- orthorhombic Ge3 Y1 (space group Cmcm, No. 63): r2SCAN meta-GGA calculated band gap 0.00 eV
- monoclinic Ir1 Ni7 Si8 (space group Cm, No. 8), (001) plane strained biaxially by +2%: DFT (PBEsol) longest distance from Ir to its first shell of neighbours 2.762 Å, strain normal to the (001) plane -2.008 %
- orthorhombic As1 Ba2 Bi1 Zn1 (space group Ima2, No. 46), [100] axis strained uniaxially by +0.8%: DFT (PBE) volume 35.0 Å³/atom
- orthorhombic O6 Si2 Ti1 (space group C222, No. 21): rSCAN hole mass (harmonic mean over directions) 2.069 m_e
- AgCuHgI4 (space group P222), +2% biaxial strain in the (001) plane: DFT (PBE) calculated band gap 0.53 eV
- monoclinic ordered Sn0.25Si0.25Ge0.5 (space group Pm, No. 6), Pm site ordering, fraction of unlike pairs = 56%: GFN1-xTB (tight binding) volume 25.2 Å³/atom
- tetragonal ordered In0.75Ga0.25Te (space group I422, No. 97), (001) plane strained biaxially by +4.5%: DFT (PBEsol) (remark: doubtful: the gap is so narrow that the bands may be inverted) mean electron mass 0.30 m_e
- Sn3Ge5 (space group P3m1), +2.25% uniaxial strain along [11-20]: DFT (PBEsol) density of states within about 0.2 eV of the Fermi level 0.153 states/eV per atom, energy relative to the unstrained cell 2.464 meV/atom, uniaxial stress, positive in tension 1.444 GPa
- trigonal N1 Ti1 W1 (space group P31m, No. 157), (0001) plane strained biaxially by -2.4%: PET-MAD-S 1.6 (machine-learned potential) energy relative to the unstrained cell 15.50 meV/atom, mean in-plane stress, positive in tension -8.757 GPa
- rock-salt VN: vdW-DF-cx volume 8.6 Å³/atom; vs expt.: volume = 8.77 Å³/atom (diffraction)
- niningerite (MgS): DFT (PBEsol) Poisson's ratio (Hill average) 0.216, longitudinal speed of sound in a polycrystal 7.530 km/s, transverse speed of sound in a polycrystal 4.531 km/s, elastic Debye temperature 576.0 K
- hexagonal ordered W0.5Mo0.5SSe (space group P-6m2, No. 187), (0001) plane strained biaxially by -0.5%: GW (G0W0@PBE) calculated band gap 1.24 eV; vs expt.: W0.5Mo0.5SSe (alloy, P63/mmc): optical gap = 1.74 eV (nanostructure, UV-Vis absorbance)